r²SCAN+SOC gives PdSbAs (Pmn2<sub>1</sub>) (biaxially strained by +1.6% in the (001) plane) a volume per atom of 21.8 Å³/atom.
GW (G0W0 from PBE) gives CsRb<sub>3</sub>Na<sub>2</sub>P<sub>2</sub> (P3m1) a calculated energy band gap of 0.83 eV.
PBEsol predicts that Rh6Al2B (Fm-3m) has an electron-phonon resistivity at 300 K of 19.1 μΩ·cm.
HSE06 gives HfGeP (P4/nmm) a bulk modulus K of 132 GPa.
HISS predicts that chalcopyrite AgInS<sub>2</sub> (I-42d) (under uniaxial strain of -1% in the [100] direction) has a lowest optical-branch frequency at the BZ center (negative for an imaginary mode) of 41.85 cm⁻¹.
r²SCAN+D3(BJ) predicts that 1T-NbTe<sub>2</sub> has a unit-cell edge length a of 3.688 angstrom, a length of lattice vector c of 6.851 angstrom, a volumetric mass density of 7.162 g/cm³, an average nearest-neighbor distance ⟨d<sub>NN</sub>⟩ of 2.796 angstrom, a minimum distance from Te to its nearest neighbors of 2.796 angstrom and a distance from Te to its farthest first-shell neighbor of 2.796 angstrom. Measurements on NbTe2 (P-3m1) find a = 3.66 Å (nanostructure). Measurements on NbTe2 (hexagonal) find a density of 7.6 g/cm³ (298 K).
LDA predicts that MgZn<sub>2</sub>WAs<sub>4</sub> (I-42m) has a density of states within about 0.2 eV of the Fermi energy of 0.126 states/eV per atom.
r2SCAN predicts that GaAlNP (Pmc2<sub>1</sub>) has a volume per atom of 15.1 Å³/atom.